Calculated properties

α-AlPO4, (0001)-plane biaxial strain: -1.6% | CHGNet 0.3.0+D3(BJ) (machine-learned potential) | volume: 12.5 Å^3/atom [expt.: unstrained AlPO4 (P3221): volume 12.88 Å³/atom (298 K, diffraction)]
ZrGeSi2O8 (Imm2) | MACE-MPA-0 (machine-learned potential) | volume: 9.8 Å^3/atom
alpha-WC, (0001)-plane biaxial strain: -4.5% | PBE | volume: 9.8 Å^3/atom [expt.: unstrained WC (P-6m2): volume 10.38 Å³/atom (300 K, diffraction)]
WCrO6 (Cmm2, No. 35) | PET-OMAD-S (machine-learned potential) | volume: 13.0 Å^3/atom
zincblende Si0.5Ge0.5 | PBE | volume: 21.9 Å^3/atom
gray As (R-3m, No. 166) | PBE | volume: 22.6 Å^3/atom [expt.: volume 21.53 Å³/atom (diffraction)]
Ca3SiTe (P-6m2, No. 187) | rev-vdW-DF2 | volume: 29.6 Å^3/atom
Ba2SnTiO6 (Amm2) | rigid-ion Morse (force field) (remark: doubtful) | volume: 13.4 Å^3/atom